{"formula": "anhydrite (CaSO4)", "sg": "Cmcm", "xc": "MACE-MPA-0 (machine-learned potential)", "atomic volume [Å³/atom]": 13.2, "lab value": "volume = 12.76 Å³/atom (diffraction)"}
{"formula": "Al9Co2Eu", "sg": "P6/mmm", "xc": "DFT (PBE)", "atomic volume [Å³/atom]": 17.4, "lab value": "volume = 17.40 Å³/atom (293 K, diffraction)"}
{"formula": "Fe6Co5Ni", "sg": "Cmmm", "case": "+1% biaxial strain in the (001) plane", "xc": "DFT (PBEsol)", "atomic volume [Å³/atom]": 11.1}
{"formula": "GaP", "xc": "DFT (PBEsol)", "atomic volume [Å³/atom]": 20.1, "lab value": "volume = 20.24 Å³/atom (diffraction)"}
{"formula": "rutile TiO2", "sg": "P42/mnm", "case": "-1.5% biaxial strain in the (100) plane", "xc": "DFT (PBEsol)", "atomic volume [Å³/atom]": 10.3, "lab value": "unstrained TiO2 (P42/mnm): volume = 10.38 Å³/atom (diffraction)"}
{"formula": "VNb2N3", "sg": "Pmn21", "xc": "PET-OMat-S (machine-learned potential)", "atomic volume [Å³/atom]": 10.3}
{"formula": "Ni3RuSi8", "sg": "P4/mmm", "xc": "DFT (PBEsol)", "atomic volume [Å³/atom]": 13.4}
{"formula": "AlIn2P3", "sg": "P-3m1", "case": "P3m1 order with 17% unlike pairs", "xc": "DFT (PBE)", "atomic volume [Å³/atom]": 19.6}
{"formula": "cubic GeSe", "xc": "PET-MAD-S 1.6 (machine-learned potential)", "atomic volume [Å³/atom]": 22.4, "lab value": "GeSe (Pnma): volume = 22.57 Å³/atom (diffraction)"}
{"formula": "Gd2YO2", "sg": "I4/mmm", "xc": "MACE-MPA-0 (machine-learned potential)", "atomic volume [Å³/atom]": 25.7}
{"formula": "K2PdF4", "sg": "I4/mmm", "xc": "DFT (PBE)", "atomic volume [Å³/atom]": 18.0}
{"formula": "Ni7Co2Fe2Mn", "sg": "Pmmm", "case": "-3% biaxial strain in the (001) plane", "xc": "DFT (PBE)", "atomic volume [Å³/atom]": 10.9}
{"formula": "YEu2Ge3Si2", "sg": "Fdd2", "xc": "PBE+U", "atomic volume [Å³/atom]": 23.6}
{"formula": "Al8Cu4Y", "sg": "I4/mmm", "case": "+2% biaxial strain in the (100) plane", "xc": "DFT (PBE)", "atomic volume [Å³/atom]": 15.8}
{"formula": "ordered Mg0.5Hg0.5Se", "sg": "R3m", "xc": "DFT (PBEsol)", "atomic volume [Å³/atom]": 27.5}
{"formula": "rutile NiF2", "xc": "PET-OMat-S (machine-learned potential)", "atomic volume [Å³/atom]": 11.5, "lab value": "volume = 11.11 Å³/atom (diffraction)"}
{"formula": "MnLiAs", "sg": "P4/nmm", "xc": "SevenNet-l3i5 (machine-learned potential)", "atomic volume [Å³/atom]": 15.6, "lab value": "volume = 18.72 Å³/atom (diffraction)"}
{"formula": "Pb2SnCd2Te5", "sg": "R3m", "xc": "PET-MAD-S 1.6 (machine-learned potential)", "atomic volume [Å³/atom]": 31.7}
{"formula": "NiRu2Pt", "sg": "P-6m2", "xc": "PET-OMat-S (machine-learned potential)", "atomic volume [Å³/atom]": 13.6}
{"formula": "VSc3KP4", "sg": "P-43m", "case": "-2.4% biaxial strain in the (001) plane", "xc": "PET-OMat-S (machine-learned potential)", "atomic volume [Å³/atom]": 27.0}
{"formula": "In3PAsSb", "sg": "P3m1", "xc": "DFT (PBE)", "atomic volume [Å³/atom]": 30.5}
{"formula": "ordered Ga0.75Al0.25As", "sg": "Amm2", "case": "at 6 GPa", "xc": "GFN1-xTB (tight binding)", "atomic volume [Å³/atom]": 21.6}
{"formula": "GaInSSe", "sg": "P-6m2", "xc": "PBE+D3(BJ)", "atomic volume [Å³/atom]": 25.0}
{"formula": "Nb2Ta2HfC5", "sg": "Imm2", "xc": "PET-OMAD-S (machine-learned potential)", "atomic volume [Å³/atom]": 11.2}